Task: estimate the PBEsol result for Li4BaP2 in I41/amd.
Answer: volume 24.5 Å³/atom

Q: What does MACE-MPA-0 (machine-learned potential) give for ordered In0.625Ga0.375N in P-4?
A: The volume is 14.3 Å³/atom.

Task: estimate the rev-vdW-DF2 result for NbS2Cl2 in C2/m.
Answer: volume 21.7 Å³/atom
Measurements on it find a volume of 21.75 Å³/atom (diffraction).

Q: What does PBE give for paraelectric lithium niobate?
A: The volume is 10.8 Å³/atom.
Measurements on it find a volume of 10.29 Å³/atom (diffraction).

Task: estimate the PBEsol result for ZrNiSi2 in Pmn21.
Answer: volume 14.1 Å³/atom

Task: estimate the Stillinger-Weber (force field) result for Hg6SeTe5 in Cm.
Answer: volume 32.7 Å³/atom

Task: estimate the PW91 result for ordered Zn0.5Cd0.5Te in P-4m2.
Answer: volume 32.8 Å³/atom

Q: What does r²SCAN give for AgSbTeSe in I-4m2?
A: The volume is 25.9 Å³/atom.

Q: What does MACE-MPA-0 (machine-learned potential) give for rock-salt scandium nitride in Fm-3m?
A: The volume is 11.5 Å³/atom.
When it is measured, the volume is 11.46 Å³/atom (diffraction).

Task: estimate the PBE result for Ru2Pt2NiAl5 in P4mm.
Answer: volume 13.7 Å³/atom

Task: estimate the AM05 result for SnCSi22 in Amm2.
Answer: volume 19.7 Å³/atom

Q: What does SevenNet-l3i5 (machine-learned potential) give for ordered RbCd4As1.5P1.5 in P2/m?
A: The volume is 27.5 Å³/atom.

Task: estimate the PBEsol result for LiTbPb in F-43m.
Answer: volume 24.2 Å³/atom

Q: What does PBE give for CaHfO2Te in I4mm?
A: The volume is 17.9 Å³/atom.

Q: What does LDA give for YScAl2N4 in Pmm2?
A: The volume is 10.5 Å³/atom.

Q: What does revPBE+D3 give for ordered Mg0.5Hg0.5I2 in P21/m?
A: The volume is 40.3 Å³/atom.

Q: What does PET-OMAD-S (machine-learned potential) give for NaHg2SI in P4/mmm?
A: The volume is 29.3 Å³/atom.

Q: What does PBEsol give for β-Ga2Se3 in Cc?
A: The volume is 24.5 Å³/atom.
Experimentally, it has a volume of 24.56 Å³/atom (diffraction).

Task: estimate the PET-OMat-S (machine-learned potential) result for IrPt2NiSi4 in Pm.
Answer: volume 14.4 Å³/atom

Task: estimate the PET-OMAD-S (machine-learned potential) result for NbW2Si6 in C2/m.
Answer: volume 13.7 Å³/atom

Q: What does rev-vdW-DF2 give for GeBiSbSe4 in R3m?
A: The volume is 26.6 Å³/atom.

Q: What does r²SCAN give for molybdenum trioxide (MoO3) in P4/nmm?
A: The volume is 14.2 Å³/atom.
In the lab, MoO3 (Pnma) shows a volume of 12.68 Å³/atom (293 K, diffraction).

Q: What does LDA give for PbSnO2 in P4mm?
A: The volume is 17.6 Å³/atom.

Q: What does rigid-ion Morse (force field) give for LiNbO3-type zinc metastannate in R3c?
A: The volume is 11.0 Å³/atom.

Q: What does MACE-MPA-0 (machine-learned potential) give for ordered Sn0.5Ge0.5Se0.5Te0.5 in R3m?
A: The volume is 28.6 Å³/atom.

Task: estimate the PET-OMat-S (machine-learned potential) result for ordered In0.6Al0.4P in R3m.
Answer: volume 24.1 Å³/atom

Q: What does PBE give for AgCuIn4 in I422?
A: The volume is 21.9 Å³/atom.

Task: estimate the PET-MAD-S 1.6 (machine-learned potential) result for PdAg2 in Immm.
Answer: volume 16.5 Å³/atom

Task: estimate the LDA result for GeSb2Se4 in R3m.
Answer: volume 24.4 Å³/atom

Q: What does GFN1-xTB (tight binding) give for ordered GaAs0.75P0.25 in P-43m?
A: The volume is 23.6 Å³/atom.

Task: estimate the MACE-MPA-0 (machine-learned potential) result for BaTiSO2 in P4/mmm.
Answer: volume 16.4 Å³/atom

Task: estimate the PBE result for orthorhombic SrSnO3 in Pnma.
Answer: volume 13.7 Å³/atom
In experiments on SrSnO3 (Pnma), the volume is 13.07 Å³/atom (diffraction).